Calculated properties

Crystal & Space group & System & Functional & Remark & Result & experimental value \\
\hline
wurtzite cadmium sulfide & - & [0001] axis strained uniaxially by -2% & PET-OMat-S (machine-learned potential) & - & κ$_{l}$,avg (300 K) 15.29 W/(m·K); κ$_{ph}$(300 K) perpendicular to the c axis 15.11 W/(m·K); κ$_{ph}$ ∥ c at room temperature 15.65 W/(m·K); mean phonon thermal conductivity κ$_{ph}$ at room temperature, excluding phonon-isotope scattering 16.01 W/(m·K) & unstrained CdS (P63mc): thermal conductivity 20 W/(m K) (283 K, handbook value); unstrained CdS (greenockite, P63mc): thermal conductivity 14 W/(m K) (in the basal plane); unstrained CdS (wurtzite, P63mc): thermal conductivity 0.2 W/(cm K), or 20 W/(m K) (along c) \\
half-Heusler titanium cobalt antimonide & - & - & PET-OMAD-S (machine-learned potential) & - & κ$_{l}$,avg (300 K) 18.56 W/(m·K); mean phonon thermal conductivity κ$_{ph}$ at room temperature, excluding phonon-isotope scattering 18.91 W/(m·K) & thermal conductivity 25 W/(m K) (half-Heusler, 323 K, undoped) \\
zinc-blende ZnS & F$\bar{4}$3m, cubic & under +1.5% shear between [110] and [001] & r2SCAN meta-GGA & - & κ$_{l}$,avg (300 K) 34.67 W/(m·K); mean phonon thermal conductivity κ$_{ph}$ at room temperature, excluding phonon-isotope scattering 39.05 W/(m·K) & unstrained ZnS (F-43m): thermal conductivity 27 W/(m K) (m-ZnS grade) \\
AsBe$_{2}$PSr & I4mm, tetragonal & - & r2SCAN meta-GGA & doubtful & κ$_{l}$,avg (300 K) 5.750 W/(m·K); κ$_{ph}$(300 K) perpendicular to the c axis 6.874 W/(m·K); κ$_{ph}$ ∥ c at room temperature 3.502 W/(m·K); mean phonon thermal conductivity κ$_{ph}$ at room temperature, excluding phonon-isotope scattering 5.763 W/(m·K) & - \\
Al$_{2}$GaN$_{3}$ & I$\bar{4}$m2, tetragonal & biaxially strained by -2% in the (001) plane & PET-OMat-S+D3(BJ) (machine-learned potential) & - & κ$_{l}$,avg (300 K) 134.1 W/(m·K); κ$_{ph}$(300 K) perpendicular to the c axis 156.6 W/(m·K); mean phonon thermal conductivity κ$_{ph}$ at room temperature, excluding phonon-isotope scattering 141.6 W/(m·K) & - \\
rutile hafnium oxide & - & biaxially strained by +2% in the (001) plane & PET-OMat-S (machine-learned potential) & - & κ$_{l}$,avg (300 K) 17.08 W/(m·K); κ$_{ph}$(300 K) perpendicular to the c axis 13.55 W/(m·K); κ$_{ph}$ ∥ c at room temperature 24.13 W/(m·K); mean phonon thermal conductivity κ$_{ph}$ at room temperature, excluding phonon-isotope scattering 17.16 W/(m·K) & unstrained HfO2 (monoclinic, P21/c): thermal conductivity 1.14 W/(m K); unstrained HfO2 (phase not stated): thermal conductivity 1.73 W/(m K) (ceramic, density 9.0 g/cm3), thermal conductivity 1.14 W/(m K) (298 to 698 K) \\
KLi6AsO6 & R-3m & - & r2SCAN meta-GGA & - & κ$_{l}$,avg (300 K) 10.73 W/(m·K); κ$_{ph}$(300 K) perpendicular to the c axis 10.97 W/(m·K); κ$_{ph}$ ∥ c at room temperature 10.26 W/(m·K); mean phonon thermal conductivity κ$_{ph}$ at room temperature, excluding phonon-isotope scattering 10.91 W/(m·K) & - \\
B4 magnesium selenide & - & - & r2SCAN meta-GGA & - & κ$_{l}$,avg (300 K) 24.84 W/(m·K); κ$_{ph}$(300 K) perpendicular to the c axis 23.55 W/(m·K); κ$_{ph}$ ∥ c at room temperature 27.44 W/(m·K); mean phonon thermal conductivity κ$_{ph}$ at room temperature, excluding phonon-isotope scattering 27.48 W/(m·K) & - \\